First-principles data

monoclinic gallia, -1% equibiaxial strain in (100); GFN1-xTB (tight binding); V/N 11 Å^3/atom [experiment: unstrained Ga2O3 (C2/m): volume = 10.44 Å³/atom (273 K, diffraction)]
hexagonal Sn₄C₃Ge (P6₃mc, #186); DFT (PBEsol); computed band gap 0.0 eV
YCd3 (Fm-3m), at 3 GPa; r2SCAN meta-GGA; V/N 22 Å^3/atom [experiment: YCd3 (Fm-3m) at ambient pressure: volume = 25.45 Å³/atom (diffraction)]
tetragonal bismuthyl iodide; GW (G0W0@PBEsol); computed minimum vertical band gap 2.700 eV [experiment: smallest direct gap = 1.94 eV (298 K, optical absorption)]
omega-elemental tantalum (P6/mmm, #191); DFT (PBEsol); stiffness matrix element C44 -4.90 GPa
triclinic RbBH₈O₇ (P1̄, #2); DFT-LDA (remark: doubtful: it includes the strain energy of another functional's geometry); formation enthalpy -1.5 eV/atom
trigonal ordered Ge₀.₇₅Sn₀.₂₅ (P3m1, #156); MACE-MPA-0 (machine-learned potential); V/N 26 Å^3/atom
orthorhombic ordered W₀.₂₅Mo₀.₇₅S₂ (Imm2, #44), (010)-plane biaxial strain: +3%, cell clamped out of plane; GFN1-xTB (tight binding); hole effective mass (harmonic mean over directions) 1.204 m_e
tetragonal NiPtAg₂Cu₄ (P4/mmm, #123), +2.4% equibiaxial strain in (001); DFT (PBE); computed band gap 0.0 eV
cubic VAg₃ (Pm3̄m, #221); r2SCAN meta-GGA; density of states N(E) averaged over approximately E_F ± 0.2 eV 0.464 states/eV per atom; average Fermi velocity 3.836 10⁵ m/s; spin polarisation in the vicinity of the Fermi level 19.32 %; largest on-site spin moment 2.670 μ_B
VPBr, two-dimensional (2D) nanosheet, under an in-plane biaxial strain of +2%; DFT (PBEsol); average nearest-neighbor distance ⟨d_NN⟩ 2.427 Å; thickness d from the bottommost to the topmost atom 3.071 Å; smallest first-neighbour distance of phosphorus 2.345 Å; distance from P to its farthest first-shell neighbor 2.345 Å
CuAu-ordered GaP₀.₅As₀.₅, +1% equibiaxial strain in (100); DFT (PBE) (remark: doubtful); relative permittivity ε_r (electronic contribution, averaged over directions) 13.59
orthorhombic CoNi₃Si₈ (Pmmm, #47), -1% equibiaxial strain in (001); PET-MAD-S 1.6 (machine-learned potential); V/N 13 Å^3/atom
orthorhombic ordered MoS₁.₅Se₀.₅ (Pmn2₁, #31), -1.5% equibiaxial strain in (010); PBE+D3(BJ); distance from Mo to its farthest first-shell neighbor 2.514 Å; out-of-plane strain ε_⊥ for the (010) orientation 0.560 %
rhombohedral Pt₃Se₄S₂ (R3, #146), +2% equibiaxial strain in (0001); rev-vdW-DF2 (remark: doubtful); density of states N(E) averaged over approximately E_F ± 0.2 eV 0.176 states/eV per atom
orthorhombic Sc₂AlN₃ (Immm, #71), +1.5% equibiaxial strain in (001); r2SCAN meta-GGA; hole effective mass (harmonic mean over directions) 0.414 m_e; strain energy per atom 7.128 meV/atom; half-trace of the in-plane stress tensor (compression negative) 7.433 GPa
chromium silicon tritelluride, two-dimensional (2D) nanosheet; HSE03; computed band gap 1.0 eV
orthorhombic aluminum orthotantalate (Cmc2₁, #36), +1.5% equibiaxial strain in (001); DFT (PBE) (remark: doubtful); electron effective mass m* 2.28 m_e
rhombohedral Ga₅AlN₆ (R3, #146), [0001] axis strained uniaxially by -1%; GFN1-xTB (tight binding); V/N 13 Å^3/atom
orthorhombic ordered Sn₀.₃₇₅Ge₀.₆₂₅ (Pmm2, #25); PET-OMat-S (machine-learned potential); V/N 29 Å^3/atom
hexagonal Sr₃CrN₃ (P6₃/m, #176); DFT (PBE); lattice parameter a 7.827 Å; lattice constant c 5.252 Å; ρ_calc 4.253 g/cm³; average nearest-neighbor distance ⟨d_NN⟩ 2.136 Å; smallest first-neighbour distance of strontium 2.680 Å; distance from Sr to its farthest first-shell neighbor 3.170 Å [experiment: a = 7.724, c = 5.249 Å (single crystal, single-crystal X-ray diffraction)]
tetragonal Li₂SrNb₂O₇ (I4/mmm, #139), -2% equibiaxial strain in (001); DFT (PBE); out-of-plane strain ε_⊥ for the (001) orientation 2.726 %
monoclinic Al₃PAs₂ (Cm, #8); GFN1-xTB (tight binding); Hill shear modulus 31.74 GPa; VRH-averaged elastic modulus E 82.46 GPa; highest Γ-point phonon frequency of the simulation cell 404.4 cm^-1; energy difference ΔE with respect to the Imm2 ordered configuration 0.641 meV/atom; Poisson's ratio ν_H in the Hill approximation 0.299; theoretical Vickers hardness (H_v, empirical model) 4.793 GPa
orthorhombic PtPdZn₂ (Pmmm, #47), +2% equibiaxial strain in (001); WC; V/N 14 Å^3/atom
rhombohedral Cs₄TiGeCl₁₂ (R3̄m, #166); DFT-LDA (remark: doubtful: it includes the strain energy of another functional's geometry); formation enthalpy -1.8 eV/atom
orthorhombic Hf₂TiNbN₄ (Pmn2₁, #31); PET-OMAD-S (machine-learned potential); formation enthalpy -1.7 eV/atom
hexagonal WPb₂ (P6₂22, #180), constrained to the WSn₂ lattice; r2SCAN meta-GGA; average nearest-neighbor distance ⟨d_NN⟩ 2.903 Å; mean Pb-site bond distance (CN = 10) 2.967 Å
trigonal SnSSe (P3m1, #156); HSE03; computed band gap 1.0 eV [experiment: SnSSe (alloy, P-3m1): band gap = 1.59 eV (nanostructure, diffuse reflectance)]
tetragonal ScGeSe₂I (I4̄m2, #119); HSEsol; computed minimum vertical band gap 1.267 eV
orthorhombic YCuOS (Pmm2, #25), +2.4% equibiaxial strain in (001); MACE-MPA-0 (machine-learned potential); V/N 18 Å^3/atom
zinc-blende Si₀.₅Ge₀.₅; DFT (PBE) (remark: without LO-TO splitting); ω_max(Γ) 401 cm^-1 [experiment: Si0.5Ge0.5 (diamond-type random alloy, Fd-3m): highest zone-centre phonon = 490 cm⁻¹ (film, 300 K, Raman scattering)]
rhombohedral potassium metaniobate (R3m, #160); MACE-MPA-0+D3(BJ) (machine-learned potential); V/N 13 Å^3/atom [experiment: KNbO3 (P4mm): volume = 12.98 Å³/atom (diffraction)]